Simulation summary

BaHfN2 in P4/nmm by HSE06 with spin-orbit coupling → band gap with spin-orbit coupling in HSE06 2.23 eV, spin splitting at the valence edge in HSE06 0.000 meV, Rashba coefficient of the valence edge in HSE06 0.00 eV Å, spin splitting at the conduction edge in HSE06 0.000 meV, Rashba coefficient of the conduction edge in HSE06 0.00 eV Å, valley splitting of the valence edge in HSE06 0.000 meV; vs experiment: band gap = 2.17 eV (polycrystal, optical absorption edge)
B1 KBr by HSE06 with spin-orbit coupling → band gap with spin-orbit coupling in HSE06 5.50 eV, split-off energy of the valence edge in HSE06 0.529 eV, spin splitting at the valence edge in HSE06 0.000 meV, Rashba coefficient of the valence edge in HSE06 0.00 eV Å, spin splitting at the conduction edge in HSE06 0.000 meV, Rashba coefficient of the conduction edge in HSE06 0.00 eV Å; vs experiment: band gap = 7.4 eV
HfIBr2 in Amm2 by HSE06 with spin-orbit coupling → band gap with spin-orbit coupling in HSE06 0.83 eV, spin splitting at the valence edge in HSE06 0.000 meV, Rashba coefficient of the valence edge in HSE06 0.22 eV Å, share of the valence edge's spins on one axis in HSE06 100 %, overall share of the valence edge's spins on one axis in HSE06 100 %, spin splitting at the conduction edge in HSE06 16 meV
Cd2SiTe4 in I-42m by HSE06 with spin-orbit coupling → band gap with spin-orbit coupling in HSE06 2.22 eV, spin splitting at the valence edge in HSE06 0.000 meV, Rashba coefficient of the valence edge in HSE06 0.08 eV Å, spin splitting at the conduction edge in HSE06 2 meV, Rashba coefficient of the conduction edge in HSE06 0.10 eV Å, share of the conduction edge's spins on one axis in HSE06 50 %
Cd4SiSe6 in Cc by HSE06 with spin-orbit coupling → band gap with spin-orbit coupling in HSE06 1.73 eV, spin splitting at the valence edge in HSE06 5 meV, Rashba coefficient of the valence edge in HSE06 0.14 eV Å, share of the valence edge's spins on one axis in HSE06 57 %, overall share of the valence edge's spins on one axis in HSE06 57 %, spin splitting at the conduction edge in HSE06 0.000 meV; vs experiment: band gap = 1.95 eV (monoclinic)
Na2InSb (sodium indium antimonide) in Fm-3m by HSE06 with spin-orbit coupling → band gap with spin-orbit coupling in HSE06 0.12 eV, spin splitting at the valence edge in HSE06 0.000 meV, Rashba coefficient of the valence edge in HSE06 0.00 eV Å, spin splitting at the conduction edge in HSE06 0.000 meV, Rashba coefficient of the conduction edge in HSE06 0.00 eV Å, valley splitting of the valence edge in HSE06 0.000 meV
Li2AuP (lithium gold phosphide) in C2/c by HSE06 with spin-orbit coupling → band gap with spin-orbit coupling in HSE06 0.25 eV, spin splitting at the valence edge in HSE06 0.000 meV, Rashba coefficient of the valence edge in HSE06 0.00 eV Å, spin splitting at the conduction edge in HSE06 0.000 meV, Rashba coefficient of the conduction edge in HSE06 0.00 eV Å, valley splitting of the valence edge in HSE06 0.000 meV
Sn2La4BrCl3 in P3m1 by HSE06 with spin-orbit coupling → band gap with spin-orbit coupling in HSE06 0.36 eV, spin splitting at the valence edge in HSE06 0.000 meV, Rashba coefficient of the valence edge in HSE06 0.00 eV Å, spin splitting at the conduction edge in HSE06 0.000 meV, Rashba coefficient of the conduction edge in HSE06 0.07 eV Å, share of the conduction edge's spins on one axis in HSE06 98 %